{"compound": "Al2AsSb", "space_group": "P3m1", "method": "DFT (PBE)", "remark": "doubtful: the gap is so narrow that the bands may be inverted", "average electron effective mass [m₀]": 0.09}
{"compound": "CuPt-ordered InGaAs2", "space_group": "R3m", "system": "(0001) in-plane biaxial strain of -1%", "method": "DFT (PBE)", "cell volume per atom [Å³ per atom]": 26.4}
{"compound": "MoCr3O8", "space_group": "P2/m", "system": "under uniaxial strain of -2.4% in the [001] direction", "method": "DFT (PBEsol)", "longest Mo bond length in the first coordination shell [angstrom]": 1.997, "average Poisson strain [%]": 0.883}
{"compound": "β-GaS", "space_group": "P63/mmc", "system": "-2.25% biaxial strain in the (0001) plane, other dimensions held", "method": "r2SCAN+rVV10", "computed bandgap [eV]": 1.82, "lab value": "unstrained GaS (beta polytype, hexagonal, P63/mmc): band gap 2.59 eV (77 K)"}
{"compound": "Mg3Zn2CdSe6", "space_group": "P31m", "method": "PBEsol+U", "average electron effective mass [m₀]": 0.13}
{"compound": "RuCoNiSi6", "space_group": "Imm2", "method": "MACE-MPA-0 (machine-learned potential)", "lowest zone-center optical phonon frequency (negative if imaginary) [cm-1]": 94.82}
{"compound": "L12 LuGa3", "method": "DFT (PBE)", "cell volume per atom [Å³ per atom]": 18.8, "lab value": "volume 18.11 Å³/atom (diffraction)"}
{"compound": "KCd4P3", "space_group": "R-3m", "method": "r2SCAN meta-GGA", "lowest zone-center optical phonon frequency (negative if imaginary) [cm-1]": 41.43}
{"compound": "Mn3C", "space_group": "Cmcm", "system": "at 6 GPa", "method": "r2SCAN+rVV10", "remark": "doubtful", "average DOS within approximately ±0.2 eV of the Fermi level [states/eV per atom]": 1.004}
{"compound": "Sn3Ge2Si", "space_group": "Cm", "system": "under uniaxial strain of -1.2% in the [100] direction", "method": "r2SCAN meta-GGA", "lattice parameter a [angstrom]": 14.06, "unit-cell parameter b [angstrom]": 4.296, "c [angstrom]": 6.103, "mass density [g/cm3]": 5.251, "average nearest-neighbour interatomic distance [angstrom]": 2.529, "d_min(Si–first shell) [angstrom]": 2.393}
{"compound": "Pb3Ge2Sn", "space_group": "P3m1", "method": "DFT (PBEsol)", "cell volume per atom [Å³ per atom]": 33.5}
{"compound": "hafnium germanate (HfGeO4)", "space_group": "P21/c", "method": "DFT (PBE)", "isotropic aggregate VS [km s⁻¹]": 3.703, "Debye temperature from elastic constants [K]": 549.1}
{"compound": "LiNbO3-type lithium metatantalate", "method": "optB88-vdW", "computed minimum direct band gap [eV]": 3.847, "lab value": "smallest direct gap 4.9 eV (298 K)"}
{"compound": "Sr3Zr2SnO9", "space_group": "P4/mmm", "method": "DFT (PBE)", "Debye temperature from elastic constants [K]": 548.1}
{"compound": "TaWCo6", "space_group": "P-6m2", "method": "EAM (force field)", "remark": "without LO-TO splitting", "highest-frequency Γ mode without LO–TO splitting [cm-1]": 299}
{"compound": "Sr2TiSnO6", "space_group": "Fm-3m", "system": "pressurized to 3 GPa", "method": "DFT (PBE)", "cell volume per atom [Å³ per atom]": 12.8}
{"compound": "MnFePd6", "space_group": "P4/mmm", "method": "revTPSS", "net magnetic moment μ [μ_B/atom]": 1.13}
{"compound": "TaW2Mo", "space_group": "Pmmm", "method": "EAM (force field)", "cell volume per atom [Å³ per atom]": 16.3}
{"compound": "HfZr2O6", "space_group": "Immm", "system": "at 1.5 GPa", "method": "DFT (PBEsol)", "average electron effective mass [m₀]": 0.79}
{"compound": "In3Na5O4", "space_group": "Pmm2", "system": "under uniaxial strain of +0.5% in the [010] direction", "method": "r2SCAN meta-GGA", "cell volume per atom [Å³ per atom]": 17.8}
{"compound": "Ge9Si5", "space_group": "R3m", "method": "MACE-MPA-0 (machine-learned potential)", "lowest zone-center optical phonon frequency (negative if imaginary) [cm-1]": 40.64}
{"compound": "alpha-titanium", "method": "DFT-LDA", "cell volume per atom [Å³ per atom]": 16.0, "lab value": "volume 17.64 Å³/atom (diffraction)"}
{"compound": "orthorhombic perovskite barium metatitanate", "system": "biaxially strained by +1.5% in the (010) plane, cell otherwise fixed", "method": "PET-OMat-S+D3(BJ) (machine-learned potential)", "ΔE vs. the undeformed cell [meV atom⁻¹]": 5.560, "half-trace of the in-plane stress tensor (compression negative) [GPa]": 4.298}
{"compound": "WIr3", "space_group": "Pm-3m", "method": "DFT (PBE)", "average DOS within approximately ±0.2 eV of the Fermi level [states/eV per atom]": 0.704, "average Fermi velocity [10⁵ m/s]": 4.569}
{"compound": "ScAg2In", "space_group": "Fm-3m", "method": "DFT (PBE)", "average DOS within approximately ±0.2 eV of the Fermi level [states/eV per atom]": 0.408, "average Fermi velocity [10⁵ m/s]": 6.063}
{"compound": "TaNb3As2Bi2", "space_group": "Pmm2", "method": "DFT (PBEsol)", "mass density [g/cm3]": 10.77, "average nearest-neighbour interatomic distance [angstrom]": 2.690, "lattice parameter a [angstrom]": 3.581, "unit-cell parameter b [angstrom]": 3.593, "c [angstrom]": 12.31, "average distance from the Bi site to its 6 nearest neighbors [angstrom]": 2.818}
{"compound": "Cd2HgZn3Se6", "space_group": "P3m1", "method": "MACE-MPA-0+D3(BJ) (machine-learned potential)", "incompressibility [GPa]": 54}
{"compound": "antiferrodistortive europium(II) titanate", "system": "(001) in-plane biaxial strain of +2.4%", "method": "MACE-MPA-0 (machine-learned potential)", "ΔE vs. the undeformed cell [meV atom⁻¹]": 12.15, "half-trace of the in-plane stress tensor (compression negative) [GPa]": 6.430}
{"compound": "In3GaTe2Se2", "space_group": "F222", "system": "(010) in-plane biaxial strain of +1.5%", "method": "DFT (PBE)", "ΔE vs. the undeformed cell [meV atom⁻¹]": 1.932, "half-trace of the in-plane stress tensor (compression negative) [GPa]": 0.687}
{"compound": "CaCu2O2", "space_group": "I41/amd", "system": "sheared by +1.5% between the [110] and [001] axes", "method": "PBE+D3", "computed bandgap [eV]": 1.40}
{"compound": "HgBiO2", "space_group": "C2/m", "method": "r2SCAN meta-GGA", "remark": "doubtful: it includes the strain energy of another functional's geometry", "total energy with respect to the P63/mmc structure [meV atom⁻¹]": -192.0}
{"compound": "Ti3Mn12Sn", "space_group": "Cm", "method": "DFT (PBE)", "ΔHf [eV/atom]": 0.04}